1. lonsdaleite silicon: Tersoff (force field) mean atomic volume 20.0 Å³/atom; vs experiment: Si (Fd-3m): volume = 20.02 Å³/atom (300 K, diffraction)
2. Y2FeAlO6 in P4/mmm, No. 123: GGA-PBE mean atomic volume 10.5 Å³/atom
3. Zn2PCl in P-4m2, No. 115: r²SCAN computed Eg (direct) 0.737 eV
4. LiBS2 in R3m, at 6 GPa: GGA-PBE computed Eg (direct) 1.370 eV
5. Al3Te4 in Fd-3m, No. 227, using the In3Te4 cell parameters: PET-MAD-S 1.6 (machine-learned potential) (remark: without LO-TO splitting) top zone-centre optical mode 249 cm-1
6. Ga5AlN6 in P3m1: GGA-PBEsol computed Eg (direct) 2.125 eV
7. Li2AsCl in P-6m2, No. 187, 8 GPa: GGA-PBEsol length of lattice vector a 3.553 angstrom, cell length c 11.07 angstrom, theoretical density 3.409 g cm⁻³, mean nearest-neighbour (NN) spacing 2.400 angstrom, shortest As–neighbor distance in the first coordination shell 2.285 angstrom, longest As–X distance (X = first-shell neighbor) 2.581 angstrom
8. In2AlP3 in P3m1, on the lattice of In2AlAs3: GGA-PBEsol Debye temperature derived from elastic moduli 334.9 K
9. Fe2RuNi2 in R-3m, No. 166: LDA net magnetization 1.03 μ_B/atom
10. Mo3Cr3Ge2 in R32, No. 155: GGA-PBE electronic density of states near the Fermi level (within about 0.2 eV) 0.679 states/eV per atom
11. YGa2AlAs4 in Pm, No. 6: MACE-MPA-0 (machine-learned potential) formation energy -0.47 eV/atom
12. Li2VNbO6 in R3, No. 146, using the Li2TaNbO6 cell parameters: GGA-PBE mean nearest-neighbour (NN) spacing 1.860 angstrom, ⟨dNN⟩ (V site, 6-fold coordination) 1.961 angstrom
13. Pb2ZnSe3 in P3m1: WC CBM effective mass 0.43 m₀
14. ordered Mg2Ge0.5Si0.5O4 in P3m1, No. 156: SevenNet-l3i5 (machine-learned potential) Hill shear modulus 59.92 GPa, aggregate Young's modulus Y (VRH) 152.5 GPa, second-order elastic constant C11 163.5 GPa, second-order elastic constant C12 75.30 GPa, second-order elastic constant C13 60.70 GPa, second-order elastic constant C33 314.8 GPa
15. IrAl in Pm-3m, on the lattice of NiAl: GGA-PBE (remark: doubtful) electronic density of states near the Fermi level (within about 0.2 eV) 0.166 states/eV per atom, mean Fermi speed 5.895 10⁵ m/s
16. BaClBr in P4/nmm, No. 129: GW (G0W0 from PBE) (remark: doubtful: differences from other cells or methods may come from unequal k-meshes, smearings or other settings) computed energy gap 6.59 eV
17. Li3In in Fm-3m, No. 225, -3% strain applied along the [110] axis: GGA-PBE electronic density of states near the Fermi level (within about 0.2 eV) 0.398 states/eV per atom, mean Fermi speed 8.426 10⁵ m/s, E(ε) − E(0) 1.534 meV/atom, uniaxial stress (+ tensile, − compressive) -0.761 GPa
18. BaMn5O7 in P63mc, No. 186: PBE+U formation energy -2.06 eV/atom
19. CdCl2 in Pnnm: GGA-PBEsol formation energy -1.12 eV/atom; vs experiment: CdCl2 (R-3m): formation enthalpy = -389 kJ/mol (298 K)
20. nickel antimonide (NiSb) in Fm-3m, No. 225: MACE-MPA-0 (machine-learned potential) mean atomic volume 18.5 Å³/atom; vs experiment: NiSb (P63/mmc): volume = 17.28 Å³/atom (diffraction)
21. sodium manganese trifluoride (NaMnF3) in Pm-3m, No. 221: MACE-MPA-0 (machine-learned potential) (remark: not the ground state) compression modulus 62 GPa
22. Hf2TiMoSi4 in Pm, No. 6, under biaxial strain of +2% in the (001) plane: GGA-PBE computed energy gap 0.00 eV
23. BaPbTi2O6 in Amm2, No. 38, under biaxial strain of +1.5% in the (001) plane: GGA-PBE computed energy gap 2.32 eV
24. CaHfO2S in P4/mmm, No. 123: GGA-PBE length of lattice vector a 4.076 angstrom, cell length c 5.157 angstrom, theoretical density 5.477 g cm⁻³, mean nearest-neighbour (NN) spacing 2.315 angstrom, shortest O–neighbor distance in the first coordination shell 2.038 angstrom, longest O–X distance (X = first-shell neighbor) 2.038 angstrom